Calculated properties

formula & space group & case & functional & average volume per atom [Å^3/atom] & expt. \\
\hline
kieserite-type H$_{2}$MgO$_{5}$Se & - & - & PET-OMat-S (machine-learned potential) & 11.3 & - \\
Cd$_{2}$SSe & P3m1, trigonal & - & r2SCAN & 27.2 & - \\
2H-CSi & P6$_{3}$mc, hexagonal & +2% biaxial strain in the (0001) plane & PET-OMAD-S (machine-learned potential) & 10.7 & unstrained CSi (P63mc): volume 10.34 Å³/atom (diffraction) \\
Ti5Ga4 & P63/mcm & -0.8% biaxial strain in the (0001) plane & r2SCAN & 15.7 & unstrained Ti5Ga4 (P63/mcm): volume 16.21 Å³/atom (diffraction) \\
InGa3Se3S & P3m1 & at 4.5 GPa & rev-vdW-DF2 & 22.6 & - \\
Mg$_{2}$SeTe & Pmn2$_{1}$, orthorhombic & - & PBEsol+D3 & 29.2 & - \\
CaO$_{6}$PbSn$_{2}$ & I$\bar{4}$2m, tetragonal & - & PBE & 13.5 & - \\
Nb$_{2}$Ru$_{5}$Ta$_{3}$ & P4/mmm, tetragonal & -2% biaxial strain in the (110) plane & PBEsol & 15.3 & - \\